First-principles data

[HSE06 hybrid DFT] tetragonal tantalum diselenide (TaSe₂) (P4₂/mnm): volume per atom = 23.0 Å3/atom; vs expt.: TaSe2 (P63/mmc): volume 21.67 Å³/atom (diffraction)
[r2SCAN meta-GGA] monoclinic ordered In₀.₆Ga₀.₄As (C2), +2.4% equibiaxial strain in (100): volume per atom = 26.7 Å3/atom
[r2SCAN meta-GGA] monoclinic Cs₂H₂Te (C2/c): volume per atom = 35.7 Å3/atom
[SCAN+rVV10] orthorhombic hafnium pentatelluride (HfTe₅) (Cmcm), uniaxial strain ∥ [100]: -4.5%: volume per atom = 32.3 Å3/atom; vs expt.: unstrained HfTe5 (Cmcm): volume 32.95 Å³/atom (diffraction)
[r2SCAN meta-GGA] tetragonal Sr₂InBi₅ (I4/mmm), initial space group I4/mmm: volume per atom = 31.9 Å3/atom
[DFT (PBEsol)] orthorhombic TaAs₂BiO₁₀ (Fmm2), at 8 GPa: volume per atom = 11.2 Å3/atom
[DFT (PBEsol)] orthorhombic Lu₃Al₇ (Cmmm): volume per atom = 19.0 Å3/atom
[r2SCAN meta-GGA] monoclinic BaScAgSe₃ (P2₁/m), +0.8% equibiaxial strain in (001): volume per atom = 26.4 Å3/atom